1. Sc8CN3S3 (R-3m), neutral S-on-C antisite, simulation box of 60 atoms: DFT (r2SCAN) average nearest-neighbor outward relaxation at the defect site 0.190 Å, largest atomic shift in the host crystal 0.191 Å
2. SrMg5SeS5 (P1): PET-OMAD-S (machine-learned potential) volume per atom 19 Å³ per atom
3. Hf5S5Se3Te2 (Cm), sheet, 2-layer-thick film: HSE06+D3 avg. NN distance r_NN 2.598 Å, thickness t measured between outermost atomic centres 9.726 Å, mean layer spacing 6.421 Å
4. Pt9AlSn2 (P4/mmm): hybrid DFT (HSE06) density of electronic states g(E) within roughly 0.4 eV on either side of the Fermi level 0.319 states/eV per atom
5. Ga4Se3S (C2/m), sheet, 3-layer-thick film: HSE06+D3(BJ) calculated direct band gap 2.318 eV
6. high-temperature barium metasilicate, substitutional Se impurity at the O site (site 2 of 3), 1 out of 24: DFT (r2SCAN) energy of substitution 3.6 eV
7. WTiO4(001) (P2_1), 15.2 Å thick layer: DFT-PBEsol electron affinity 5.9 eV
8. chalcopyrite-ordered InGaAs2(110), 6.2 Å thick layer: HSEsol calculated bandgap 1.0 eV [experiment: Ga0.5In0.5As (alloy): band gap = 0.8 eV (polycrystal, 100 K, direct, n = 5e16 to 2.5e18 cm-3, photoconductivity)]
9. chalcopyrite cadmium germanium arsenide, substitutional Sb impurity at the As site, 1 out of 16: PBE0 calculated largest energy gap near the Fermi level 0.965 eV, calculated E_LUMO − E_HOMO 0.965 eV [experiment: undoped CdGeAs2 (I-42d): band gap = 0.53 eV]
10. Zr6SiSb2 (P31m), neutral Sb-on-Zr antisite (11-fold site), 27-atom cell, chemical potentials of the pure elements: r²SCAN+SOC (remark: doubtful: it includes the strain energy of another functional's geometry) ΔE_f 2.0 eV
11. RbKAgP (P2_1/m), neutral Li at an interstitial site, 32-atom cell, chemical potentials of the pure elements: PET-OMat-S (machine-learned potential) ΔE_f 0.8 eV
12. Zr4V3N7 (R3m): DFT (r2SCAN) density of electronic states g(E) within roughly 0.4 eV on either side of the Fermi level 0.541 states/eV per atom
13. Ga5NAs4 (Imm2), neutral Ga monovacancy (next to 1 N), 30-atom cell, chemical potentials of the pure elements: r²SCAN+SOC (remark: doubtful: it includes the strain energy of another functional's geometry) ΔE_f 3.5 eV
14. FePtCuNi2 (Pm): DFT (r2SCAN) (remark: doubtful: it includes the strain energy of another functional's geometry) ΔH_f 0.0 eV atom⁻¹
15. SrNi2F6 (C2/m): DFT-PBEsol largest atomic spin magnetic moment 1.693 μB, median energy of optical transitions 11.60 eV
16. TiTaGe (P31m), substitutional Nb impurity at the Ti site, 1 out of 9: PET-MAD-S 1.6 (machine-learned potential) energy of substitution 0.6 eV
17. Ti2AlN MAX phase: DFT-PBEsol volume per atom 13 Å³ per atom
18. ZrTiGe4O12 (C2): hybrid DFT (HSE06) calculated largest energy gap near the Fermi level 5.380 eV, calculated E_LUMO − E_HOMO 5.380 eV
19. Sc3Pt2Ag3 (P31m), neutral N interstitial, 24-atom cell: DFT (r2SCAN) largest atomic shift in the host crystal 0.599 Å
20. Zr4AuAg (P4/mmm), (110) surface, 4.6 Å film: r²SCAN+D3(BJ) density of electronic states g(E) within roughly 0.2 eV on either side of the Fermi level 1.228 states/eV per atom
21. CdHgTe2 (Pnma): DFT (LDA) calculated direct band gap 0.324 eV
22. Ag3Te (Pm-3m): r²SCAN+SOC (remark: doubtful) density of electronic states g(E) within roughly 0.4 eV on either side of the Fermi level 0.209 states/eV per atom
23. SrCaRuH6 (F-43m): RPA@r²SCAN mixing energy relative to Sr2RuH6 and Ca2RuH6 in the Fm-3m structure 9.820 meV per atom
24. GdNbO4 (C2/c), (110) surface, 14.4 Å film: HSEsol valence band maximum below the vacuum level 6.2 eV
25. Sc2Co3Ga(10-10) (P6_3/mmc), 12.9 Å thick layer: hybrid DFT (HSE06) vacuum work function 3.5 eV
26. nickel monoboride (NiB) (I4_1/amd), (110) slab, 6.2 Å thick layer: DFT (LDA) (remark: doubtful: it includes the strain energy of another functional's geometry) surface energy σ 2.0 J/m2
27. ZrTi4Co(110) (P4/mmm), 6.3 Å thick layer: DFT (r2SCAN) net magnetization 0.3 μB per atom
28. SrPtCuGa2 (Cmme): r²SCAN+rVV10 density of electronic states g(E) within roughly 0.4 eV on either side of the Fermi level 0.436 states/eV per atom
29. FePdNi (I4mm): PET-OMat-S (machine-learned potential) elastic stiffness coefficient c44 98.30 GPa, Hill-averaged Poisson ratio 0.306, v_L (polycrystal) 5.049 km/s, v_t (polycrystal) 2.671 km/s, Debye temperature (elastic) 380.6 K
30. AgAuAs2O4 (Pm): r²SCAN+D3(BJ) volume per atom 15 Å³ per atom
31. SrGaBi(110) (Pnma), 8.4 Å thick layer: HISS+SOC density of electronic states g(E) within roughly 0.2 eV on either side of the Fermi level 0.177 states/eV per atom
32. Al2GaS3 (C2/m): PET-OMAD-S+D3(BJ) (machine-learned potential) isotropic shear modulus μ (Hill approximation) 18.14 GPa, aggregate Young's modulus Y (VRH) 46.27 GPa, maximum zone-centre phonon frequency ω_max of the modelled cell 471.4 cm^-1, mixing energy relative to GaS and AlS in the C2/m structure -3.289 meV per atom, Hill-averaged Poisson ratio 0.276